Crystal & Space group & System & Method & Result & lab value \\
\hline
InP & R-3m & - & GW (G0W0 from PBE) & computed direct gap E$_g$,dir 0.946 eV & InP (sphalerite, F-43m): band gap 1.35 eV (at Γ) \\
TiSnS$_2$Se$_2$ & - & sheet & hybrid DFT (HSE06) & computed band-gap energy 0.00 eV & - \\
PbO & - & sheet, same cell size and shape as SnO & DFT-PBEsol & ionization energy 5.10 eV & - \\
B2 MgAg & Pm-3m & at 2 GPa & PBEsol+D3(BJ) & volume per atom 16.4 A^3/atom & MgAg (Pm-3m) at ambient pressure: volume 16.85 Å³/atom (diffraction) \\